| compound | space group | case | theory | remark | result | measured |
|---|---|---|---|---|---|---|
| Hf2S | P63/mmc | - | r2SCAN meta-GGA | - | unit cell dimension a 3.381 Å; c 11.74 Å; ρ_calc 11.11 g/cm^3; average distance from each atom to its closest neighbor 2.626 Å; min. internuclear distance 2.626 Å | a = 3.377, c = 11.851 Å (powder, X-ray diffraction), density 11 g/cm³ (x-ray) |
| WZ gallium arsenide | - | bromine substitutional on arsenic, 1 in every 24 substituted | r2SCAN meta-GGA | - | unit cell dimension a 4.023 Å; c 6.613 Å; avg. dopant–NN distance (4 neighbors) 2.786 Å; atomic volume change ΔΩ/Ω0 1.968 % | - |
| rock-salt CrN | Fm-3m | Ga substituting for Cr, 1 in 16 | GGA-PBEsol | not the ground state | unit cell dimension a 4.073 Å; avg. dopant–NN distance (6 neighbors) 2.047 Å | - |
| SnIr | P3̄m1 | vanadium incorporated on the Sn sublattice, 1 in 18 | r2SCAN meta-GGA | - | unit cell dimension a 3.967 Å; c 5.630 Å; avg. dopant–NN distance (6 neighbors) 2.475 Å; atomic volume change ΔΩ/Ω0 -1.177 % | - |
| ordered HgSe₀.₆Te₀.₄ | Cm | - | r2SCAN meta-GGA | - | unit cell dimension a 7.758 Å; length of lattice vector b 22.42 Å; c 10.97 Å | - |
| BaPdGe2 | R-3m | - | r2SCAN meta-GGA | - | unit cell dimension a 4.307 Å; c 17.85 Å | - |
| Au₃Ni₃Te₈ | R3̄m | point defect As_{Au} (4-fold site), 1 in 6 | r2SCAN meta-GGA | - | unit cell dimension a 7.847 Å; c 19.97 Å; avg. dopant–NN distance (4 neighbors) 2.771 Å; atomic volume change ΔΩ/Ω0 1.127 % | - |
| orthorhombic perovskite NbKO₃ | - | point defect Na_{K}, 1 in 6 | r2SCAN meta-GGA | - | unit cell dimension a 3.956 Å; length of lattice vector b 5.697 Å; c 5.732 Å; avg. dopant–NN distance (12 neighbors) 2.838 Å; atomic volume change ΔΩ/Ω0 -0.741 % | - |
| AsSe₂ | C2/m | point defect Sb_{Se} (site 3 of 4), 1 in 24 | r²SCAN+D3(BJ) | - | unit cell dimension a 15.80 Å; length of lattice vector b 3.848 Å; c 12.24 Å; d_avg (doped site to nearest atom) 2.543 Å; atomic volume change ΔΩ/Ω0 1.385 % | - |
| Ga₃PtLa | Fmm2 | - | r2SCAN meta-GGA | doubtful: the k-mesh, or the interpolation on it, may be too coarse | unit cell dimension a 6.171 Å; length of lattice vector b 6.188 Å | - |
| Pt2AuAg8 | C2/m | - | r2SCAN meta-GGA | - | unit cell dimension a 14.69 Å; length of lattice vector b 4.087 Å; c 6.368 Å; ρ_calc 13.01 g/cm^3; average distance from each atom to its closest neighbor 2.832 Å; conventional-cell β 104.4 ° | - |
| ErH₃ | P3̄c1 | - | GGA-PBEsol | - | unit cell dimension a 6.175 Å; c 6.401 Å | - |
| AgIrMoW | Pmm2 | - | r2SCAN meta-GGA | - | unit cell dimension a 2.756 Å; length of lattice vector b 4.499 Å; c 10.01 Å | - |
| ordered HfS₀.₆Se₁.₄ | P3m1 | - | r²SCAN+D3(BJ) | - | unit cell dimension a 3.705 Å; c 30.51 Å | - |
| ZnFeO₃ | R3̄ | point defect Ga_{Zn}, 1 in 8 | r2SCAN meta-GGA | - | unit cell dimension a 5.017 Å; c 13.68 Å; avg. dopant–NN distance (3 neighbors) 1.934 Å; atomic volume change ΔΩ/Ω0 -0.030 % | - |
| Li3SbO4 | P2/c | S substituting for O (6-fold site), 12.5% S | GGA-PBEsol | - | unit cell dimension a 5.314 Å; length of lattice vector b 6.522 Å; c 5.216 Å; avg. dopant–NN distance (6 neighbors) 2.502 Å; atomic volume change ΔΩ/Ω0 13.82 % | - |
| Nb₂C | P3̄m1 | point defect Au_{Nb}, 1 in 18 | r2SCAN meta-GGA | - | unit cell dimension a 3.134 Å; c 4.975 Å; avg. dopant–NN distance (3 neighbors) 2.455 Å; atomic volume change ΔΩ/Ω0 -0.012 % | - |
| CuPt₅Mg₄ | P4/mmm | - | r2SCAN meta-GGA | - | unit cell dimension a 2.951 Å; c 17.24 Å; ρ_calc 12.56 g/cm^3; average distance from each atom to its closest neighbor 2.693 Å; min. internuclear distance 2.616 Å | - |
| Mg2NiCu3 | R-3m | Ca substituting for Mg, 1 in 8 | r2SCAN meta-GGA | - | unit cell dimension a 4.896 Å; c 12.16 Å; avg. dopant–NN distance (16 neighbors) 2.974 Å; atomic volume change ΔΩ/Ω0 2.313 % | - |
| Al₄ZnNi₂Ti | I4/mmm | point defect Mo_{Ti}, 1 in 4 | r2SCAN meta-GGA | - | unit cell dimension a 3.910 Å; c 14.04 Å; avg. dopant–NN distance (12 neighbors) 2.777 Å; atomic volume change ΔΩ/Ω0 -0.846 % | - |
| Zn₄CsP₂As | P4/mmm | - | r2SCAN meta-GGA | - | unit cell dimension a 4.096 Å; c 10.55 Å | - |
| TiHfSb | P4/nmm | - | r2SCAN meta-GGA | - | unit cell dimension a 3.915 Å; c 7.857 Å | - |
| PtCuCaGe₂ | I4̄m2 | point defect Sr_{Ca}, 1 in 5 | r2SCAN meta-GGA | - | unit cell dimension a 4.239 Å; c 10.21 Å; avg. dopant–NN distance (16 neighbors) 3.301 Å; atomic volume change ΔΩ/Ω0 1.255 % | - |
| RhNb | P4/mmm | point defect Re_{Nb}, 1 in 16 | r2SCAN meta-GGA | - | unit cell dimension a 2.846 Å; c 3.843 Å; avg. dopant–NN distance (12 neighbors) 2.735 Å; atomic volume change ΔΩ/Ω0 -0.417 % | - |
| CrNb₅CN₅ | Pm | - | r2SCAN meta-GGA | not the ground state | unit cell dimension a 4.377 Å; length of lattice vector b 4.377 Å; c 7.008 Å | - |
| Au₅Pd₅Mg₂ | C2/m | - | r2SCAN meta-GGA | - | unit cell dimension a 12.01 Å; length of lattice vector b 4.035 Å; c 8.896 Å | - |
| beta-GaAgO₂ | - | - | r2SCAN meta-GGA | - | unit cell dimension a 5.516 Å; length of lattice vector b 7.161 Å; c 5.517 Å; ρ_calc 6.387 g/cm^3; average distance from each atom to its closest neighbor 1.958 Å; min. internuclear distance 1.836 Å | a = 5.562, b = 7.147, c = 5.469 Å (synchrotron powder XRD, on the paper's own axes) |
| Cd3Hg2SeTe4 | R3m | - | r2SCAN meta-GGA | - | unit cell dimension a 4.586 Å; c 56.03 Å | - |
| TiAl₄GeO₁₀ | Amm2 | point defect Si_{Al} (site 2 of 2), 12.5% Si | r2SCAN meta-GGA | - | unit cell dimension a 9.598 Å; length of lattice vector b 3.550 Å; c 9.343 Å; avg. dopant–NN distance (6 neighbors) 1.821 Å; atomic volume change ΔΩ/Ω0 -0.505 % | - |
| Bi2Te3-type In₂Te₃ | - | - | rVV10 | - | unit cell dimension a 4.387 Å; c 28.97 Å | a = 4.27, c = 29.65 Å (tetradymite type, high-pressure phase) |
| ZrCdRbF₇ | Cmcm | point defect Bi_{Cd}, 1 in 4 | r2SCAN meta-GGA | - | unit cell dimension a 6.867 Å; length of lattice vector b 11.19 Å; c 8.694 Å; avg. dopant–NN distance (7 neighbors) 2.464 Å; atomic volume change ΔΩ/Ω0 3.522 % | - |
| Pd₃Mg₄ | R3̄ | point defect Cu_{Pd}, 1 in 12 | r2SCAN meta-GGA | - | unit cell dimension a 11.97 Å; c 5.537 Å; avg. dopant–NN distance (14 neighbors) 2.951 Å; atomic volume change ΔΩ/Ω0 -0.114 % | - |